Calculated properties

monoclinic SrMnTaO5 (C2/c) by r2SCAN+U → formation energy -2.9 eV/atom
NiPt (Pmmm) by r²SCAN → formation energy -0.1 eV/atom; vs expt.: NiPt (P4/mmm): formation enthalpy = -19 kJ/mol (298 K, calorimetry)
orthorhombic Mg3Pt2Cu (Cmmm) by r²SCAN → formation energy -0.6 eV/atom
CaPd2Ga5 (Immm) by r²SCAN → formation energy -0.5 eV/atom
monoclinic K2TlNpCl6 (P2_1/c) by r2SCAN+rVV10 → formation energy -2.1 eV/atom
cubic HfFe4Pd (F-43m) by r²SCAN → formation energy -0.2 eV/atom
triclinic Ag2PTeSe4 (P1) by r2SCAN+rVV10 → formation energy 0.0 eV/atom
monoclinic KSr2MnBr8 (P2/m) by r2SCAN+U+rVV10 → formation energy -1.8 eV/atom
orthorhombic CrRh5Pt6 (Immm) by r²SCAN → formation energy -0.1 eV/atom
Ba4RhBi (C2/c) by r²SCAN → formation energy -0.6 eV/atom
monoclinic Li3LaY2Te6 (C2/m) by r2SCAN+rVV10 → formation energy -1.5 eV/atom
monoclinic Ni5IrGa6 (C2/m) by r²SCAN → formation energy -0.4 eV/atom
Hf3NbSn2C2 (P3m1) by r²SCAN → formation energy -0.7 eV/atom
rhombohedral BaZn2(SeO3)2Cl2 (R-3m) by r²SCAN → formation energy -1.6 eV/atom
Tl2PtBrCl5 (I4mm) by r2SCAN+rVV10 → formation energy -1.0 eV/atom
ZnTiW(PO4)3 (R3c) by r2SCAN+U → formation energy -2.4 eV/atom
monoclinic SrIrF6 (C2/m) by r²SCAN → formation energy -2.7 eV/atom
rhombohedral CmH2Br (R-3m) by r2SCAN+rVV10 → formation energy -1.2 eV/atom
monoclinic Rb2K2PuO6 (C2/m) by r²SCAN → formation energy -2.0 eV/atom
CrAs4 (C2/c) by r²SCAN → formation energy -0.1 eV/atom
cubic ScMgIr4 (F-43m) by r²SCAN → formation energy -0.5 eV/atom
hexagonal Sc6IrAs2 (P-62m) by r²SCAN → formation energy -1.0 eV/atom
monoclinic Zn6Ga2Al (C2/m) by r²SCAN → formation energy 0.1 eV/atom
trigonal LaY2S3 (P-3m1) by r²SCAN → formation energy -2.3 eV/atom
triclinic K2Ca4Si8O21 (P-1) by r²SCAN → formation energy -3.1 eV/atom
Ni8GeP2 (Immm) by r²SCAN → formation energy -0.3 eV/atom
C15H14ClCuN3O6 (P-1) by r2SCAN+rVV10 → formation energy -0.2 eV/atom
LiNp2VO8 (Cmmm) by r²SCAN → formation energy -2.8 eV/atom
tetragonal Sr2CaLaIr (P4/mmm) by r²SCAN → formation energy -0.2 eV/atom
orthorhombic Cs4LiPu3O12 (Fmm2) by r²SCAN → formation energy -2.4 eV/atom
Sc5Co4In (P4/mmm) by r²SCAN → formation energy -0.4 eV/atom
orthorhombic Ca3Au2Zn3 (Cmcm) by r²SCAN → formation energy -0.6 eV/atom